Crystal, Space group, System, Functional, Remark, Result, experimental value
L12 VRh3, -, -, PW91, -, DOS near EF (about ±0.2 eV) 0.639 states/eV per atom; average vF 4.644 10⁵ m/s, -
Al4AsPN2, "P-42m, no. 111", -, vdW-DF-cx, -, V/N 15.6 Å3/atom, -
CoNi2Si6, "Immm, no. 71", -, DFT (PBEsol), -, V/N 12.7 Å3/atom, -
ZnPbSSe, P3m1, -, DFT-LDA, doubtful: it includes the strain energy of another functional's geometry, formation enthalpy -0.46 eV/atom, -
Pt4SiGe3, "Pm, no. 6", "(100) biaxial strain, ε = +1%", optB88-vdW, -, V/N 17.1 Å3/atom, -
AlBiFe2O6, "R3, no. 146", "+3% strain along [0001], no Poisson relaxation", PET-OMat-S (machine-learned potential), -, strain-induced change in total energy 6.394 meV/atom; uniaxial tensile stress (negative in compression) 5.725 GPa, -
InWO3, "Pm-3m, no. 221", uniaxially strained by -0.75% along [001], DFT (PBEsol), without LO-TO splitting, highest-frequency Γ mode without LO–TO splitting 516 cm-1, -
cubic SrSnO3, -, -, CHGNet 0.3.0 (machine-learned potential), -, V/N 13.9 Å3/atom, SrSnO3 (Pnma): volume = 13.07 Å³/atom (diffraction)
TaNb2P3, "Cm, no. 8", "Cm-ordered, unlike-pair fraction 25%", DFT (PBEsol), -, V/N 15.5 Å3/atom, -
Ni8GeSi7, Pm, -, DFT-LDA, doubtful: it includes the strain energy of another functional's geometry, formation enthalpy -0.57 eV/atom, -
BaSrTi2O6, "R3m, no. 160", -, DFT (PBEsol), -, lattice parameter a 5.570 Å; unit cell dimension c 13.68 Å; crystal density 5.650 g/cm^3; average nearest-neighbor distance 2.057 Å, -
KLiNb2O6, "R32, no. 155", under an applied pressure of 3 GPa, DFT (PBEsol), -, V/N 11.6 Å3/atom, -
Cr4Al13As4, F-43m, -, DFT (PBE), -, lattice parameter a 11.05 Å, -
Fe3Ni3C2, "C2, no. 5", uniaxially strained by -1.5% along [001], DFT (PBEsol), -, DOS near EF (about ±0.2 eV) 0.781 states/eV per atom; spin polarisation near the Fermi level -32.29 %; largest local spin magnetic moment μ_spin 1.860 μ_B; strain-induced change in total energy 1.565 meV/atom; uniaxial tensile stress (negative in compression) -3.272 GPa, -
ZnTiO2Cl2, "Pmm2, no. 25", -, vdW-DF-cx, -, hole effective mass mh* harmonically averaged over directions 2.270 m_0, -
ScInN2, P4/mmm, at 6 GPa, SevenNet-0 (machine-learned potential), -, C44 89.69 GPa, -